Relaxed structures from a DFT study of interstitial H in Ga2O3 (C2/m)

They can include metastable forms and reference structures, such as a clean host or a free molecule. Learned potentials proposed many of the starting structures, and made any amorphous part.

A periodic cell (Ga32HO48, charge +1), relaxed in r2SCAN with forces of up to 0.48 eV/Å left:
81
Lattice="7.5168 1.5199 -5.6385 -6.1282 7.5993 -0.0024 4.7396 7.5993 5.6432" pbc="T T T"
O 3.415 6.093 -5.302
Ga 5.274 3.031 -4.596
Ga 5.28 6.071 -4.599
O 7.178 3.042 -4.281
O 1.056 7.577 -4.277
Ga 8.147 4.579 -4.005
Ga 2.078 6.07 -3.997
Ga 2.017 9.103 -4.006
O 4.919 1.511 -3.431
O 4.919 4.557 -3.445
O 4.941 7.606 -3.445
H 3.953 10.674 -3.13
O 2.575 3.039 -2.176
O 2.552 6.09 -2.221
O 8.702 7.582 -2.219
O 2.568 9.155 -2.243
O 2.58 12.112 -2.248
Ga 5.413 4.562 -1.683
Ga -0.697 6.075 -1.681
Ga 5.422 7.583 -1.672
Ga -0.735 9.113 -1.662
Ga 5.535 10.638 -1.458
O 0.29 4.554 -1.38
O 6.43 6.067 -1.404
O 0.283 7.605 -1.376
O 6.452 9.085 -1.383
O 0.258 10.634 -1.371
O 6.451 12.19 -1.38
Ga 2.188 4.58 -1.057
Ga 8.336 6.06 -1.066
Ga 2.202 7.613 -1.074
Ga 8.358 9.099 -1.05
Ga 2.179 1.522 -1.027
Ga 2.16 10.635 -1.036
O 4.079 4.582 -0.37
O -2.048 6.077 -0.38
O 4.083 7.612 -0.368
O 10.213 9.111 -0.351
O 4.079 13.652 -0.367
O -2.041 9.12 -0.295
O 4.079 10.632 -0.336
O 2.023 6.089 0.343
O 8.157 7.583 0.347
O 2.024 9.121 0.333
O 2.016 12.143 0.332
O 2.033 3.026 0.387
O -4.1 7.624 0.381
O 8.145 10.635 0.351
Ga 3.913 6.103 1.042
Ga -2.199 7.534 0.978
Ga -2.192 10.711 0.976
Ga 3.892 15.186 1.047
Ga 3.917 9.119 1.058
Ga 3.909 12.153 1.054
O -0.329 4.586 1.358
O 5.823 6.089 1.365
O -0.331 7.618 1.401
O 5.83 9.127 1.371
O -0.325 10.629 1.395
O 5.827 12.142 1.371
Ga 0.684 12.164 1.65
Ga 0.689 6.092 1.653
Ga 6.828 7.606 1.665
Ga 0.707 9.122 1.656
Ga 6.84 10.635 1.695
O 3.566 4.564 2.19
O 3.542 7.607 2.202
O 3.534 10.637 2.204
O 3.541 13.668 2.2
O -2.613 9.127 2.335
O 1.171 9.112 3.43
O 1.176 12.163 3.417
O 1.168 15.212 3.446
Ga 4.025 7.606 3.975
Ga 4.023 10.639 3.973
Ga -2.106 12.17 3.965
O 5.023 9.124 4.266
O -1.104 13.685 4.26
Ga 0.839 10.644 4.579
Ga 0.801 13.675 4.57
O 2.693 10.642 5.283
